Ga2AlSb3 in P3m1 / MACE-MPA-0 (machine-learned potential) / atomic volume 29.8 Å³/atom
ordered Mg$_{0.25}$Zn$_{0.75}$O in P3m1, no. 156 / rigid-ion Morse (force field) / atomic volume 11.7 Å³/atom
LaTaO$_4$ in I$\bar{4}$m2, no. 119, uniaxial strain ε = -0.5% along [110] / DFT (PBEsol) / atomic volume 16.0 Å³/atom; vs observed: unstrained LaTaO4 (Cmc21): volume = 13.61 Å³/atom (diffraction)
CuAl2-type CrSb2 in I4/mcm, no spin / DFT (PBE) / atomic volume 19.6 Å³/atom; vs observed: CrSb2 (Pnnm): volume = 22.59 Å³/atom (diffraction)
NbN in P63mc / MACE-MPA-0 (machine-learned potential) / atomic volume 13.0 Å³/atom; vs observed: NbN (Fm-3m): volume = 10.47 Å³/atom (diffraction)
Li$_2$NiMn$_3$O$_8$ in R$\bar{3}$m, no. 166, (0001) in-plane biaxial strain of +1% / SevenNet-l3i5+D3(BJ) (machine-learned potential) (remark: not the ground state) / atomic volume 10.2 Å³/atom
BiTeCl in P6$_3$mc, no. 186, (0001) in-plane biaxial strain of +1.5% / PET-OMat-S+D3(BJ) (machine-learned potential) / atomic volume 33.1 Å³/atom
IrNiCu2Al4 in Pmmm / DFT (PBE) / atomic volume 13.2 Å³/atom